Simulation summary

Crystal & Space group & System & Functional & Computed E$_{g}$^dir [eV] & experiment \\
\hline
polar orthorhombic HfO$_{2}$ & Pca2$_{1}$, No. 29 & uniaxial [001] strain of -1.5% & B1WC & 6.092 & unstrained HfO2 (monoclinic, P21/c): smallest direct gap 5.61 eV (powder, 300 K, diffuse reflectance) \\